Simulation summary

Compound  Symmetry  System  Theory  Remark  Result  experimental value
ZnAlPS  #160  -  SCAN  -  computed smallest direct gap 2.602 eV  -
PbCdSSe  #160  -  DFT (PBEsol)  doubtful  mean electronic relative permittivity 14.59; mean lattice thermal conductivity at 300 K 1.273 W/(m K); lattice thermal conductivity across the c axis at 300 K 1.257 W/(m K); lattice thermal conductivity along the c axis at 300 K 1.307 W/(m K); mean lattice thermal conductivity at 300 K with a single isotope of each element 1.276 W/(m K); long-wavelength refractive index (mean over directions) 3.820  -
PbSnTe2  #160  -  r2SCAN meta-GGA  -  computed smallest direct gap 1.217 eV  -
Ta9Sn2Pb  C2/m  -2.4% biaxial strain in the (100) plane  DFT (PBEsol)  -  lattice constant a 10.01 Å; lattice constant b 6.052 Å; lattice constant c 7.232 Å; density 15.80 g/cm³; mean distance to the nearest neighbour 2.867 Å; shortest distance from Pb to its first shell of neighbours 2.924 Å  -
Mg2AuCu3  #166  -  DFT (PBEsol)  -  density of states within about 0.2 eV of the Fermi level 0.437 states/eV per atom; shear modulus (Hill average) 42.21 GPa; Young's modulus (Hill average) 112.2 GPa; elastic constant C11 167.7 GPa; elastic constant C12 78.30 GPa; elastic constant C13 76.71 GPa  -
GeZr2C3  #156  -  DFT (PBEsol)  -  elastic constant C13 103.6 GPa; elastic constant C33 283.4 GPa; elastic constant C44 22.45 GPa; Poisson's ratio (Hill average) 0.365; longitudinal speed of sound in a polycrystal 6.216 km/s; transverse speed of sound in a polycrystal 2.865 km/s  -
chalcopyrite-type zinc tin antimonide  -  +1.5% biaxial strain in (110), no Poisson relaxation  SevenNet-0+D3(BJ) (machine-learned potential)  without LO-TO splitting  top optical phonon 180 cm-1  -
2H-cadmium iodide  -  -  HSE06 hybrid DFT  -  computed smallest direct gap 3.603 eV  CdI2 (P63mc): smallest direct gap = 3.8 eV (at an unstated temperature, by optical reflectivity, on a single crystal)
A15 V3Au  Pm-3n  -  r2SCAN meta-GGA  -  lattice constant a 4.845 Å; density 10.22 g/cm³; mean distance to the nearest neighbour 2.494 Å; mean distance from Au to its 12 nearest neighbours 2.708 Å  a = 4.88 Å (A15)
CrCdInF6  P312  -  LAK  -  net moment 0.33 μB/atom  -
LiMg3Zn6Al2  #160  -  HSE06 hybrid DFT  -  energy of formation -0.10 eV/atom  -
Hf3Co  P4/mmm  -  HSE06 hybrid DFT  -  density of states within about 0.2 eV of the Fermi level 0.728 states/eV per atom; mean Fermi velocity 3.516 10⁵ m/s  -
YZrO2  #123  -  r2SCAN+D3(BJ)  -  computed band gap 0.00 eV  -
La5AgS8  I-4  -  r2SCAN meta-GGA  -  lattice constant a 8.703 Å; lattice constant c 8.794 Å; density 5.279 g/cm³; mean distance to the nearest neighbour 2.877 Å  -
Cs4AuAgAs2  #12  -  PBEsol+D3(BJ)  -  volume 31.5 Å³/atom  -
MgNiO2  #47  -  HSE06 hybrid DFT  -  volume 9.1 Å³/atom  -